{"formula": "O3-CrKS2", "case": "(0001)-layered antiferromagnetic order", "experiment": "CrKS2 (R-3m): volume 19.99 Å³/atom (diffraction)", "xc": "DFT-PBE", "volume [Å³/atom]": 20.6}
{"formula": "cubic ReO3", "sg": "#221", "case": "Im-3 before structural optimization", "experiment": "formation enthalpy -605 kJ/mol (298 K)", "xc": "MACE-MPA-0 (machine-learned potential)", "formation enthalpy [eV atom⁻¹]": -1.81}
{"formula": "ordered HgS0.5Se0.5", "sg": "#129", "case": "cell parameters taken from Pb2SSe", "xc": "DFT-PBEsol", "N(E) within ~0.2 eV of EF [states/eV per atom]": 0.642}
{"formula": "Ga7As3Sb4", "sg": "#8", "xc": "PET-OMAD-S (machine-learned potential)", "remark": "without LO-TO splitting", "top zone-centre optical mode [cm⁻¹]": 244}
{"formula": "B2 AuZn", "sg": "Pm-3m", "case": "at 12 GPa", "experiment": "AuZn (CsCl type, Pm-3m) at ambient pressure: band gap 0 eV (a metal, no gap)", "xc": "DFT-PBEsol", "computed band-gap energy [eV]": 0.00}
{"formula": "GdScO3", "sg": "P3m1", "xc": "SevenNet-0 (machine-learned potential)", "C11 [GPa]": 204.8, "C12 [GPa]": 156.5, "C13 [GPa]": 79.13, "C33 [GPa]": 134.5, "C44 [GPa]": 56.38}
{"formula": "CuPt-ordered In0.5Ga0.5P", "sg": "#160", "case": "uniaxial strain ε = +1.5% along [0001]", "xc": "DFT-PBEsol", "hole conductivity effective mass (directional harmonic mean) [m_0]": 0.151, "ΔE vs. the undeformed cell [meV per atom]": 1.980, "uniaxial stress σ (positive in tension) [GPa]": 1.958}
{"formula": "CdZnGe2O6", "sg": "R3", "case": "on the lattice of CdZnSn2O6", "xc": "PW91", "computed min. direct gap [eV]": 0.974}
{"formula": "ordered In0.2Al0.8Sb", "sg": "#160", "case": "under 1 GPa", "xc": "DFT-r2SCAN", "volume [Å³/atom]": 30.1}
{"formula": "AlScGa2O6", "sg": "#146", "case": "R3 configuration, 88% heteroatomic pairs", "xc": "DFT-PBEsol", "volume [Å³/atom]": 9.9}
{"formula": "SnNbBa2O6", "sg": "#87", "xc": "MACE-MPA-0 (machine-learned potential)", "C44 [GPa]": 67.49, "Poisson's ratio (Voigt–Reuss–Hill average)": 0.174, "polycrystalline longitudinal elastic wave velocity vl [km s⁻¹]": 5.248, "transverse elastic wave velocity in the polycrystal [km s⁻¹]": 3.296, "Debye temperature (elastic) [K]": 439.6}
{"formula": "orthorhombic SiS2", "sg": "#72", "case": "+1.6% (001) biaxial strain", "xc": "r2SCAN+D4", "lowest optical-branch frequency at the BZ center (negative for an imaginary mode) [cm⁻¹]": 68.72, "mean electronic dielectric constant ε∞": 3.734, "n_avg (long-wavelength limit, mean over directions)": 1.932}
{"formula": "Pd4Ni3", "sg": "R-3m", "case": "+3% biaxial strain in the (0001) plane", "xc": "DFT-PBEsol", "volume [Å³/atom]": 13.5}
{"formula": "ordered FeGa0.6Al0.4", "sg": "#12", "xc": "DFT-PBE", "formation enthalpy [eV atom⁻¹]": -0.14}
{"formula": "Al2Ni", "sg": "#139", "case": "-1% (001) biaxial strain", "xc": "DFT-PBEsol", "volume [Å³/atom]": 13.1}
{"formula": "CdZnSSe", "sg": "P3m1", "xc": "PET-OMat-S (machine-learned potential)", "formation enthalpy [eV atom⁻¹]": -0.68}